{"compound": "Au₂Pd₃Ti", "space_group": "Cmmm", "method": "r2SCAN", "DOS within ~0.2 eV of EF [states/eV per atom]": 0.446}
{"compound": "Pd₆FeHf", "space_group": "P4/mmm", "system": "-0.8% biaxial strain in the (001) plane", "method": "LDA", "cell volume per atom [Å3/atom]": 14.3}
{"compound": "InZnScY", "space_group": "P4₂/mmc", "method": "r2SCAN", "calculated density [g cm⁻³]": 5.746, "mean nearest-neighbor separation [angstrom]": 3.089}
{"compound": "V₂W₂S₅Te₃", "space_group": "Pm", "method": "LDA", "remark": "doubtful: it includes the strain energy of another functional's geometry", "enthalpy of formation [eV per atom]": -0.71}
{"compound": "Cu₃Zn₄", "space_group": "I4/mmm", "system": "+3% uniaxial strain along [110], other dimensions held", "method": "r2SCAN", "calculated bandgap energy [eV]": 0.00}
{"compound": "Ru2O3", "space_group": "Cmcm", "system": "on the lattice of Fe2O3", "method": "r2SCAN", "DOS within ~0.2 eV of EF [states/eV per atom]": 0.671}
{"compound": "LiSbS₂", "space_group": "Pnma", "method": "MACE-MPA-0+D3(BJ) (machine-learned potential)", "enthalpy of formation [eV per atom]": -0.81}
{"compound": "Hf₂PbSr₃O₉", "space_group": "P3̄m1", "method": "MS-PBEl", "electron effective mass m* [m_e]": 0.51}
{"compound": "Zr4GaSiC2", "space_group": "P-6m2", "method": "SevenNet-l3i5 (machine-learned potential)", "lowest zone-center optical phonon frequency (negative if imaginary) [cm^-1]": 73.26}
{"compound": "SnCuSb", "space_group": "I4mm", "method": "TASK", "DOS within ~0.2 eV of EF [states/eV per atom]": 0.386, "average vF [10⁵ m/s]": 9.423}
{"compound": "GaInAsSb", "space_group": "P4/mmm", "system": "at 0.5 GPa", "method": "BEEF-vdW", "cell volume per atom [Å3/atom]": 24.9}
{"compound": "PtP", "space_group": "R-3m", "system": "-4.5% biaxial strain in the (0001) plane", "method": "TASK", "DOS within ~0.2 eV of EF [states/eV per atom]": 0.398, "average vF [10⁵ m/s]": 7.768}
{"compound": "Ga₅Ni₂RhRu₂", "space_group": "R3̄m", "method": "rSCAN", "DOS within ~0.2 eV of EF [states/eV per atom]": 0.388}
{"compound": "GaPd₂", "space_group": "C2/m", "method": "PET-OMat-S (machine-learned potential)", "Hill-averaged shear modulus GH [GPa]": 30.78, "Hill Young's modulus EH [GPa]": 86.01, "Poisson's ratio (Hill)": 0.397, "speed of sound (longitudinal, polycrystalline) [km s⁻¹]": 4.178, "transverse elastic wave velocity in the polycrystal [km s⁻¹]": 1.727, "Debye temperature from elastic wave velocities [K]": 235.1}
{"compound": "Sr4Ni3PdIn4", "space_group": "Pm", "system": "+2% biaxial strain in the (010) plane", "method": "r2SCAN", "a [angstrom]": 7.678, "cell length b [angstrom]": 4.403, "cell length c [angstrom]": 8.547, "calculated density [g cm⁻³]": 6.278, "mean nearest-neighbor separation [angstrom]": 2.869, "minimum first-shell coordination distance d_min of In [angstrom]": 2.725}
{"compound": "Bi₈PtZnRh₂", "space_group": "I4/mmm", "method": "PBEsol", "DOS within ~0.4 eV of EF [states/eV per atom]": 0.365, "Hill-averaged shear modulus GH [GPa]": 25.64, "Hill Young's modulus EH [GPa]": 69.92, "second-order elastic constant C11 [GPa]": 143.1, "second-order elastic constant C12 [GPa]": 59.43, "second-order elastic constant C13 [GPa]": 55.81}
{"compound": "HfTi₂BaO₆", "space_group": "P4/mmm", "method": "LDA", "remark": "doubtful: it includes the strain energy of another functional's geometry", "enthalpy of formation [eV per atom]": -3.23}
{"compound": "Cu₂Mo₅", "space_group": "C2/m", "method": "PBEsol", "enthalpy of formation [eV per atom]": 0.31}
{"compound": "Li3SbS4", "space_group": "I4/mmm", "system": "at 1.5 GPa", "method": "r2SCAN", "remark": "doubtful: the average over energy may be far from the value at the Fermi level itself, and can even change the other way", "DOS within ~0.2 eV of EF [states/eV per atom]": 0.459}
{"compound": "CdK₂SiTe₄", "space_group": "I4̄2m", "system": "I-42m order with 33% unlike pairs", "method": "r²SCAN+SOC", "remark": "doubtful: it includes the strain energy of another functional's geometry", "E − E(I4̄2m order, 100% unlike pairs) [meV/atom]": 80.11}
{"compound": "barium iron tantalate (Ba₂FeTaO₆)", "space_group": "P4/mmm", "system": "P4/mmm order with 33% unlike pairs", "method": "mBEEF", "magnetization M [μB per atom]": 0.48}
{"compound": "rutile VO2", "space_group": "P42/mnm", "system": "+2.4% uniaxial strain along [110]", "method": "HSE06", "maximum local spin moment [μB]": 1.028}
{"compound": "double perovskite YNaCs₂Br₆", "system": "+1.6% biaxial strain in the (001) plane, other dimensions held", "method": "rSCAN", "E_strained − E_unstrained [meV/atom]": 2.214, "half-trace of the in-plane stress tensor (compression negative) [GPa]": 0.641}
{"compound": "ε-SnAg₃", "space_group": "Pmmn", "system": "-1% biaxial strain in the (100) plane", "method": "PBEsol", "cell volume per atom [Å3/atom]": 18.0, "measured": "unstrained SnAg3 (Pmmn): volume = 18.49 Å³/atom (diffraction)"}